Task: estimate the RPBE result for tetragonal LaYTi<sub>2</sub>O<sub>6</sub> in No. 123.
Answer: electronic density of states near the Fermi level (within about 0.2 eV) 0.437 states/eV per atom

Q: What does GGA-PBEsol give for orthorhombic HfPtSi in No. 62?
A: The largest Si–ligand distance in the first coordination shell is 2.819 Å.

Q: What does GGA-PBE give for BiAlO3 in R3m?
A: The calculated bandgap is 2.54 eV.

Q: What does r2SCAN meta-GGA give for trigonal Hf<sub>2</sub>NbN<sub>3</sub> in No. 164?
A: The electronic density of states near the Fermi level (within about 0.2 eV) is 0.302 states/eV per atom.

Q: What does MACE-MPA-0 (machine-learned potential) give for orthorhombic ordered PbTi<sub>0.5</sub>Zr<sub>0.5</sub>O<sub>3</sub> in No. 38 (remark: doubtful: it relaxed to a cell whose proportions differ from the given one's by over 8%; without LO-TO splitting)?
A: The highest phonon wavenumber at q = 0 (without LO–TO splitting) is 786 cm^-1.

Task: estimate the GGA-PBEsol result for trigonal SnSi<sub>5</sub>C<sub>3</sub>Ge<sub>3</sub> in No. 156.
Answer: formation energy 0.37 eV/atom

Q: What does GGA-PBE give for Ta4V3C7 in R-3m?
A: The unit cell dimension a is 3.094 Å, the unit cell dimension c is 52.33 Å, the D<sub>calc</sub> is 11.03 g/cm3, the average nearest-neighbour interatomic distance is 2.165 Å, the shortest V–neighbor distance in the first coordination shell is 2.129 Å and the largest V–ligand distance in the first coordination shell is 2.134 Å.

Q: What does HSE06@PBE give for tetragonal Pb<sub>2</sub>SnO<sub>4</sub> in No. 135 (at 4 GPa)?
A: The calculated bandgap is 3.08 eV.

Task: estimate the GW (G0W0@PBE) result for cubic Li<sub>3</sub>Sb.
Answer: calculated bandgap 1.32 eV
In the lab, it shows a band gap of 1.25 eV (β).

Q: What does GGA-PBE give for trigonal ordered Cd<sub>0.5</sub>Hg<sub>0.5</sub>Se in No. 156 (+1.2% uniaxial strain along [1-100]) (remark: without LO-TO splitting)?
A: The highest phonon wavenumber at q = 0 (without LO–TO splitting) is 168 cm^-1.

Q: What does HSE06@PBE give for an ultrathin sheet of PbO (+2% biaxial strain in its plane)?
A: The valence band maximum below the vacuum level is 5.32 eV.

Q: What does GGA-PBE give for NiAs-type MnSb (-1% biaxial strain in the (0001) plane)?
A: The unit cell dimension a is 4.052 Å, the unit cell dimension c is 5.634 Å, the D<sub>calc</sub> is 7.325 g/cm3, the average nearest-neighbour interatomic distance is 2.731 Å, the shortest Mn–neighbor distance in the first coordination shell is 2.731 Å and the largest Mn–ligand distance in the first coordination shell is 2.817 Å.
When unstrained MnSb (NiAs type, P63/mmc) is measured, a = 4.15, c = 5.78 Å (298 K). When unstrained MnSb (P63/mmc) is measured, the density is 6.9 g/cm³.

Task: estimate the GGA-PBE result for CuInSe2 in R3m (-1.5% biaxial strain in the (10-10) plane).
Answer: electronic density of states near the Fermi level (within about 0.2 eV) 0.136 states/eV per atom, E(ε) − E(0) 2.962 meV atom⁻¹ and direction-averaged in-plane stress σ<sub>ip</sub> (positive for tension) -1.235 GPa

Q: What does DFT-LDA give for hexagonal Al<sub>3</sub>Sn in No. 194?
A: The calculated bandgap is 0.00 eV.

Task: estimate the optB86b-vdW result for trigonal MnVAsP in No. 156 (at 3 GPa).
Answer: calculated bandgap 0.00 eV

Q: What does PET-MAD-S 1.6 (machine-learned potential) give for orthorhombic ordered In<sub>0.5</sub>Ga<sub>0.5</sub>P<sub>0.5</sub>As<sub>0.5</sub> in No. 25?
A: The average volume per atom is 24.2 Å^3/atom.

Q: What does rSCAN give for an ultrathin sheet of GeSe (remark: without LO-TO splitting)?
A: The highest phonon wavenumber at q = 0 (without LO–TO splitting) is 286 cm^-1.

Task: estimate the DFT-LDA result for monoclinic Sn<sub>2</sub>SiGe<sub>3</sub> in No. 8 (+0.5% uniaxial strain along [010]).
Answer: electronic density of states near the Fermi level (within about 0.4 eV) 0.105 states/eV per atom

Task: estimate the SevenNet-l3i5+D3(BJ) (machine-learned potential) result for wurtzite CuCl in P63mc (-2% uniaxial strain along [11-20]).
Answer: average volume per atom 18.7 Å^3/atom
In the lab, unstrained CuCl (P63mc) shows a volume of 21.25 Å³/atom (diffraction).

Task: estimate the PET-OMat-S+D3(BJ) (machine-learned potential) result for cubic CsKMnH<sub>6</sub> in No. 216.
Answer: formation energy -0.13 eV/atom

Q: What does GGA-PBE give for monoclinic Cu<sub>2</sub>ScAlO<sub>4</sub> in No. 12?
A: The formation energy is -2.18 eV/atom.

Q: What does HSE06@PBE give for B3 AlAs?
A: The calculated bandgap is 2.10 eV.
When it is measured, the band gap is 2.17 eV (298 K).

Task: estimate the PBE0 result for 2H-PbI<sub>2</sub> (-2.25% biaxial strain in the (0001) plane, other dimensions held).
Answer: calculated minimum direct band gap 3.443 eV
In experiments on unstrained PbI2 (P-3m1), the band gap is 2.5 eV.

Task: estimate the GGA-PBE result for Au3In3N2Bi2 in P4mm.
Answer: calculated bandgap 0.00 eV